Computed values

CdAlF6 in R-3m, on the lattice of CdTlF6 | HSE06 | calculated electronic band gap 0.0 eV
BaNiSn2 in R-3m, on the lattice of BaPdSn2 | r2SCAN | bulk resistivity × MFP, basal plane 19.70 10⁻¹⁶ Ω m² | bulk resistivity × MFP, c direction 43.47 10⁻¹⁶ Ω m²
BaCa2Sb2 in P-3m1 | PBEsol | compression modulus 32 GPa
LiCaAs in P4/nmm | GW (G0W0 from PBEsol) | calculated electronic band gap 1.8 eV
InPb in P4/mmm, on the lattice of InSn | PBEsol (remark: without LO-TO splitting) | highest optical phonon frequency at Γ 99 cm^-1
Hf3NbC4 in P4/mmm | SCAN | density of states within about 0.2 eV of the Fermi energy 0.202 states/eV per atom
Sc3CuRh2Ga3 in P-62m | LDA (remark: doubtful: it includes the strain energy of another functional's geometry) | heat of formation -0.8 eV per atom
BiSbSe2Te in Cm | HSE06+D3(BJ) | cell volume per atom 28 Å³/atom
CsNaOsO4 in I-4 | r2SCAN | density 4.163 g/cm^3 | average nearest-neighbor distance 2.055 angstrom | a 6.378 angstrom | c 8.043 angstrom | average distance from the Na site to its 4 nearest neighbors 2.323 angstrom
BaS3 in Cmcm, on the lattice of BaSe3 | HSE06 | calculated lowest direct band-gap energy E_dir 2.190 eV [measured: BaS3 (P-421m): optical gap 2.6 eV (give or take 0.1, at room temperature, from a Tauc plot of transmittance, on a polycrystalline film)]
zinc cyanamide in R-3m | PBEsol | low-frequency dielectric constant 17
TaN2F4 in P-1 | rVV10 | maximum distance from N to its first-shell neighbors 1.105 angstrom
Na2PtI4Br2 in P-1 | r2SCAN+D3(BJ) | density 5.119 g/cm^3 | average nearest-neighbor distance 2.691 angstrom | a 7.333 angstrom | lattice parameter b 7.392 angstrom | c 7.545 angstrom | mean nearest-neighbour distance of I 2.696 angstrom
KRhO2 in P-3m1 | r2SCAN | orientationally averaged effective hole mass (harmonic average) 3.532 m0
NbNiCuAl in F-43m, on the lattice of ZrNiCuAl | r2SCAN (remark: doubtful: differences from other cells or methods may come from unequal k-meshes, smearings or other settings; without LO-TO splitting) | highest optical phonon frequency at Γ 255 cm^-1
CrSbF6 in R-3 | r2SCAN (remark: doubtful: two programs disagree under PBEsol) | highest spin magnetic moment among all atomic sites 2.560 μ_B